Simulation summary

CdSn2GeO4 in Cm (at 4.5 GPa) was studied in optB88-vdW, where its m_e* equals 0.89 m₀. Within PBEsol, RuWO4 in Cmmm (+2% biaxial strain in the (010) plane, other dimensions held) is found to have a calculated band gap E_g of 0.00 eV. NiCuCo2 in Cmmm was studied in MACE-MPA-0 (machine-learned potential) (remark: without LO-TO splitting), where its highest-frequency Γ mode without LO–TO splitting equals 273 cm^-1. Within PBE, Ti2BaSrO6 in P4/mmm is found to have a m_e* of 0.59 m₀. Within PBE+D3, InTe in C2/m (remark: doubtful: it relaxed to a cell whose proportions differ from the given one's by over 8%) is found to have a calculated minimum direct band gap of 0.284 eV. Experiment gives InTe (tetragonal TlSe-type, I4/mcm) a band gap of 0.4 eV (77 K, scanning tunnelling spectroscopy). eta-Fe2C (no spin) was studied in PBE (remark: doubtful: it includes the strain energy of another functional's geometry), where its relative energy vs. the run started from ferromagnetic order equals 183.8 meV per Fe atom. Within PBE, Pt2GeSi in Pmc2_1 (-0.75% biaxial strain in the (001) plane) is found to have a lattice parameter a of 3.659 Å, a cell length b of 6.068 Å, a unit-cell parameter c of 5.785 Å, a ρ of 12.69 g/cm3, a mean NN distance of 2.454 Å and a distance from platinum to the closest atom in its first coordination shell of 2.417 Å. Within PBE, RhRu5 in P-3m1 (-1.2% biaxial strain in the (0001) plane) is found to have a (0001) out-of-plane strain of 0.698 %. HgS in P6_3mc was studied in r²SCAN, where its cell volume per atom equals 26.2 Å^3/atom. As measured, HgS (F-43m) has a volume of 25.05 Å³/atom (diffraction). B4NSb3 in Pmm2 was studied in PBE, where its ρ equals 5.872 g/cm3, its mean NN distance equals 1.934 Å, its lattice parameter a equals 3.524 Å, its cell length b equals 7.048 Å, its unit-cell parameter c equals 4.810 Å and its average of the 4 shortest interatomic distances from the Sb site equals 2.278 Å. SnSSe in P3m1 was studied in PBE0, where its calculated minimum direct band gap equals 2.245 eV. Within MACE-MPA-0 (machine-learned potential), YAlO3 in Cm is found to have a cell volume per atom of 12.7 Å^3/atom. As measured, YAlO3 (P63/mmc) has a volume of 12.34 Å³/atom (diffraction). Within PBE, NaInO in P-42m (remark: doubtful: it includes the strain energy of another functional's geometry) is found to have a ΔH_f of -0.69 eV atom⁻¹. Within r²SCAN, AlTlTe2 in I4/mcm is found to have a directionally averaged hole effective mass (harmonic mean) of 0.538 m₀. Within PBE, HfSn3O8 in P-4m2 (at 16 GPa) is found to have a ΔV/V of -8.434 %. AsSb3 in Cm (+0.5% biaxial strain in the (100) plane) was studied in LDA (remark: doubtful), where its DOS near E_F (about ±0.2 eV) equals 0.130 states/eV per atom. A two-dimensional structure of Ga4SeS3 (+1.6% uniaxial strain in its plane, at right angles to a shortest lattice vector) was studied in r²SCAN (remark: doubtful), where its E_vac − E_CBM equals 3.75 eV. Within r²SCAN, SnGeSe2 in P4/nmm (remark: doubtful: it includes the strain energy of another functional's geometry) is found to have a ΔH_f of -0.10 eV atom⁻¹. Within LAK, FeScGe in P-62m (spins ferromagnetic) (remark: doubtful: it includes the strain energy of another functional's geometry) is found to have a ΔH_f of -0.46 eV atom⁻¹. SrHgPBr in Pmm2 (-2% uniaxial strain along [001]) was studied in PBE, where its calculated band gap E_g equals 0.75 eV. Mg2Sb2O7 in C2/m was studied in LDA (remark: doubtful: it includes the strain energy of another functional's geometry), where its ΔH_f equals -1.82 eV atom⁻¹. Within SevenNet-0 (machine-learned potential), Si3Ge2Sn in P3m1 (+2.4% biaxial strain in the (10-10) plane) is found to have a cell volume per atom of 24.1 Å^3/atom. Within PBE, SnGeSi10 in Cm (+0.75% shear strain between [001] and [010]) is found to have a mean NN distance of 2.382 Å, a distance from tin to the closest atom in its first coordination shell of 2.526 Å and a maximum first-shell Sn–neighbour separation r_max of 2.580 Å. Within r²SCAN, wurtzite InAs in P63mc is found to have a cell volume per atom of 28.4 Å^3/atom. When InAs (F-43m) is measured, the volume is 27.79 Å³/atom (diffraction). GaB3N2P2 in Imm2 (+1.6% biaxial strain in the (010) plane) was studied in LDA, where its strain energy equals 6.856 meV atom⁻¹ and its average in-plane stress (tensile positive) equals 4.887 GPa. VNbHf2Si4 in Pmmm was studied in rSCAN, where its calculated band gap E_g equals 0.00 eV. Within LDA, Ag2ZnSiSe4 in C2 (C2 order) (remark: doubtful: it includes the strain energy of another functional's geometry) is found to have a ΔH_f of -0.20 eV atom⁻¹. InMgSe2I in P2/m was studied in PBE+D3(BJ), where its m_e* equals 0.14 m₀. Within PBEsol, TiCaCl5 in C2/c (-0.75% uniaxial strain along [001]) is found to have a maximum first-shell Ti–neighbour separation r_max of 2.432 Å and a mean strain normal to the load axis of 0.200 %. Within LAK, a sheet of WMoS4 is found to have a calculated minimum direct band gap of 1.995 eV. Within r2SCAN+rVV10, PbCdZnO3 in P4mm (at 6 GPa) is found to have a cell volume per atom of 14.0 Å^3/atom. Within PBE, AlGa2Sb3 in Imm2 is found to have a cell volume per atom of 30.3 Å^3/atom.